Calculated properties

Co7Al (space group P-6m2) was studied in DFT-r2SCAN, where its magnetization M equals 1.45 μB/atom.
NaTl-type LiCd (space group Fd-3m) was studied in DFT-r2SCAN, where its cell volume per atom equals 18.6 Å³/atom.
UOCl3 (space group P42/mnm) was studied in r²SCAN+rVV10, where its cell volume per atom equals 25.9 Å³/atom.
Within r²SCAN+U+rVV10, Mn7Cl12 (space group R-3m) is found to have a heat of formation of -1.50 eV per atom.
Within DFT-HSE06, B1 RbI is found to have a magnetization M of 0.00 μB/atom.
H22Si12C4O21 (space group R3) was studied in r²SCAN+rVV10, where its calculated lowest direct bandgap equals 7.03 eV.
Within G0W0@r²SCAN, AlPO4 (space group I-4) is found to have a calculated difference between the direct and fundamental G0W0 band gaps without excitonic effects of 0.00 eV.
TiFeRu2 (space group Fm-3m) was studied in DFT-PBE, where its cell volume per atom equals 13.9 Å³/atom.
Within r²SCAN+rVV10, Rb2TlSb (space group Fm-3m) is found to have a heat of formation of -0.28 eV per atom.
LiFeO2 (space group I-42d) was studied in DFT-r2SCAN, where its mass density equals 3.63 g cm⁻³, its E_compound − E_competing phases equals 8 meV per atom and its cohesive energy equals 4.91 eV per atom. Experimentally, LiFeO2 (cubic, Fm-3m) has a density of 4.368 g/cm³ (single crystal).
CoCrO4 (space group Cmcm) was studied in r²SCAN+rVV10, where its cell volume per atom equals 11.4 Å³/atom. Experimentally, CoCrO4 (Cmcm) has a volume of 11.92 Å³/atom (diffraction).
Li13Sn5 (space group P-3m1) was studied in the RPA on formation and cohesion (on r²SCAN's orbitals) (remark: from white Sn), where its compound formation energy from RPA total energies equals -0.45 eV per atom.
FeVSiO5 (space group C2/c) was studied in PBE+U, where its largest local moment equals 3.90 Bohr magnetons, its saturation magnetisation μ_0M_s equals 0.38 T and its energy by which FM order is favored over the best competing order equals -139 meV per magnetic atom.
ilmenite MnIrO3 was studied in r²SCAN+U, where its magnetization M equals 0.80 μB/atom.
Within DFT-r2SCAN, SrCa2BiN (space group Pmma) is found to have a mass density of 5.18 g cm⁻³, an E_compound − E_competing phases of 12 meV per atom and a cohesive energy of 3.76 eV per atom.
AlO(OH) (space group Fdd2) was studied in an optimally tuned hybrid (PBE-based), where its calculated difference between the minimum direct gap and the fundamental gap with the optimally tuned hybrid functional equals 0.00 eV, its tuned percentage of short-range HF exchange equals 34.7 % and its mean-square spread of the Wannier orbital chosen for optimal tuning equals 0.88 Å².
KTiCl3 (space group C2/m) was studied in r²SCAN+U+rVV10, where its largest local moment equals 1.49 Bohr magnetons, its saturation magnetisation μ_0M_s equals 0.00 T and its energy by which FM order is favored over the best competing order equals -88 meV per magnetic atom.
Cs2KCd3P3 (space group P63/mcm) was studied in DFT-r2SCAN, where its mass density equals 4.31 g cm⁻³, its E_compound − E_competing phases equals 24 meV per atom and its cohesive energy equals 2.18 eV per atom.
Li2ZnTiO4 (space group P4/nmm) was studied in DFT-HSE06, where its calculated lowest direct bandgap equals 3.96 eV.
ScIrInAl4 (space group P4/mmm) was studied in DFT-r2SCAN, where its heat of formation equals -0.66 eV per atom.
Within DFT-r2SCAN, CoB2 (space group Pnma) is found to have a mass density of 5.48 g cm⁻³, an E_compound − E_competing phases of 261 meV per atom, a cohesive energy of 5.63 eV per atom and a D(E_F) of 0.39 per eV per atom.
Ba2AuO2Cl (space group R-3m) was studied in r²SCAN+rVV10, where its cell volume per atom equals 25.5 Å³/atom.
Cs2MoO4 (space group Fddd) was studied in DFT-HSE06, where its heat of formation equals -2.11 eV per atom. As measured, Cs2MoO4 (Pnma) has a formation enthalpy of -1514.6 kJ/mol.
Within r²SCANh, CuBe3S4 (space group P-4m2) is found to have a magnetization M of 0.04 μB/atom.
SrCuCrS3 (space group Cmcm) was studied in DFT-HSE06, where its calculated lowest direct bandgap equals 1.23 eV.
Within r²SCAN+U, VF3 (space group Cmcm) is found to have a degree of spin polarisation of a current flowing in the best direction of 0.0 %, a largest altermagnetic splitting between spin-up and spin-down bands of 0.00 eV, an average altermagnetic spin splitting of 0.000 eV and an altermagnetic (AM) stabilisation energy ΔE = min(E_non-AM) − min(E_AM) of -6.7 meV per magnetic atom.
Within HSEsol, KCuSe (space group P63/mmc) is found to have a cell volume per atom of 23.6 Å³/atom. In experiments on it, the volume is 24.06 Å³/atom (diffraction).
Cu2MgAl2Te5 (space group Cm) was studied in DFT-HSE06, where its calculated energy band gap equals 1.90 eV.
Within DFT-r2SCAN, Sc3GaC (space group Cmcm) is found to have a heat of formation of -0.68 eV per atom.
Within r²SCAN with independent particles and HSE06's gap, at long wavelengths, Tl3BSe3 (space group P21/m) (gap: HSE06, wavelength: 589, thickness: 500) is found to have an independent-particle refractive index in the long-wavelength limit of 2.85 and an independent-particle birefringence Δn in the long-wavelength limit of 0.320.
Within r²SCAN+U, Li2NiCoO4 (space group P2/m) is found to have a magnitude of the spin polarization at the Fermi level of 100 %.
Li2Ni3F12 (space group P312) (element: Li) was studied in DFT-r2SCAN, where its average binding energy of the Li atoms equals 6.95 eV per atom, its average potential vs. Li metal for complete Li removal equals 6.95 V, its Li-induced volumetric strain with respect to the empty framework equals -1.9 %, its energy above competing phases after complete Li removal equals 39 meV per atom and its average voltage for full Li extraction equals 6.95 V.